Simulation summary

DFT (LDA) predicts that a (010) thin film of TiIr (about 8 Å thick ({110} on the underlying tetragonal axes), with Ni for the outermost Ir) has a density of states within about 0.2 eV of the Fermi energy of 1.513 states/eV per atom.
hybrid DFT (HSE06) predicts that a (100)-oriented surface of PtSn$_{2}$ (P2$_{1}$/c, no. 14) (12.1 Å film) has a workfunction of 4.3 eV.
DFT (LDA) gives a (11$\bar{2}$0)-oriented surface of SrCa$_{2}$Zn$_{2}$Ga$_{2}$ (R$\bar{3}$m, no. 166) (6.7 Å film) a workfunction of 2.5 eV.
DFT-PBEsol gives a (0001)-oriented surface of BaMn$_{3}$As$_{3}$ (P6$_{3}$/m, no. 176) (10.2 Å film) a net spin moment of 0.1 Bohr magnetons per atom.
DFT-PBEsol predicts that a (110) thin film of platinum digermanide (about 11 Å thick, with Ni for the outermost Pt) has a mean NN distance of 2.446 angstrom, a vertical distance between the top and bottom atoms of 8.229 angstrom and a distance from a substituted site to the nearest host atom in the film of 2.311 angstrom.
DFT (r2SCAN) predicts that Pd$_{2}$Au$_{5}$AgHg (Cm, no. 8) has an atomic volume of 17 Å^3/atom.
HISS predicts that a (100)-oriented surface of TiMo (Pmmn, no. 59) (4.4 Å film) has a workfunction of 4.6 eV.
DFT (LDA) predicts that Ge incorporated on the Ga sublattice (site 1 of 6) in InGa$_{6}$P$_{3}$As$_{4}$ (R3m, no. 160) (1 in 18) (remark: doubtful: it includes the strain energy of another functional's geometry) has a substitution energy of 1.4 eV.
DFT-PBEsol gives a (10$\bar{1}$1)-oriented surface of SrAg$_{2}$Te$_{2}$ (P$\bar{3}$m1, no. 164) (14.2 Å film) a conduction band minimum below the vacuum level of 3.2 eV.
HISS gives a (11$\bar{2}$0)-oriented surface of MgZn$_{4}$S$_{4}$Te (R3m, no. 160) (3.9 Å film) a VBM depth below vacuum of 6.9 eV.
BLYP predicts that a neutral Ti monovacancy (site 3 of 4) in Ti$_{9}$VSi$_{6}$ (P312, no. 149) (32-atom cell) has a density of states within about 0.4 eV of the Fermi energy of 0.751 states/eV per atom.
DFT-PBEsol predicts that MgCu$_{2}$SiS$_{2}$Se$_{2}$ (Fmm2, no. 42) (remark: without LO-TO splitting) has a maximum zone-center phonon frequency (no LO-TO splitting) of 462 cm^-1.
DFT (r2SCAN) gives Co$_{6}$AgCu$_{7}$ (Amm2, no. 38) a ΔH$_{f}$ of 0.1 eV/atom.
DFT (LDA) predicts that the (110) surface of NiCuZnAl (F-43m) (6.1 Å film) has a density of states within about 0.2 eV of the Fermi energy of 0.418 states/eV per atom.
DFT (LDA) gives Ca2Ag (I4/mcm) a density of states within about 0.2 eV of the Fermi energy of 0.765 states/eV per atom.
vdW-DF3-opt1 predicts that Br incorporated on the I sublattice (next to 1 Ca and 2 Sr) in SrCaI$_{4}$ (P2/m, no. 10) (1 in 16) has a calculated widest band gap in the vicinity of the Fermi level of 3.339 eV and a calculated E$_{LUMO}$ − E$_{HOMO}$ of 3.339 eV.
DFT (r2SCAN) predicts that a (10$\bar{1}$0)-oriented surface of potassium bismuth sulfide (P$\bar{3}$m1, no. 164) (10.5 Å film) has a calculated smallest valence-to-conduction band gap at the same k-point of 2.115 eV. Experiment gives bulk KBiS2 (alloy, Fm-3m) a band gap of 1.23 eV (diffuse reflectance).
DFT (r2SCAN) gives NiCu$_{3}$ (R$\bar{3}$m, no. 166) a lattice parameter a of 2.504 angstrom and a c-axis length of 49.18 angstrom.
SG4 gives a (11$\bar{2}$0)-oriented surface of Ca$_{2}$LaZn$_{2}$Ga$_{2}$ (R$\bar{3}$m, no. 166) (11.1 Å film) (remark: doubtful: it includes the strain energy of another functional's geometry) an E$_{surf}$ of 1.1 J m⁻².
hybrid DFT (HSE06) predicts that a (010)-oriented surface of Pb$_{5}$CdSe$_{6}$ (C2/m, no. 12) (6.4 Å film) has a calculated smallest valence-to-conduction band gap at the same k-point of 0.528 eV.
PBEsol+SOC predicts that Rh$_{2}$CoSn (I4/mmm, no. 139) has a net spin moment of 0.5 Bohr magnetons per atom. Experiment gives it a saturation moment per atom of 0.61 μB.
hybrid DFT (HSE06) predicts that a (010)-oriented surface of InAl$_{2}$As$_{3}$ (Cc, no. 9) (12.3 Å film) has a VBM depth below vacuum of 5.6 eV.
PET-MAD-S 1.6 (machine-learned potential) predicts that a (10$\bar{1}$0)-oriented surface of HfNiGa (P$\bar{6}$2m, no. 189) (5.9 Å film) has an E$_{surf}$ of 2.4 J m⁻².
PET-MAD-S 1.6 (machine-learned potential) gives the (11-20) surface of CsLaSTe (R3m) (6.7 Å film) an E$_{surf}$ of 0.6 J m⁻².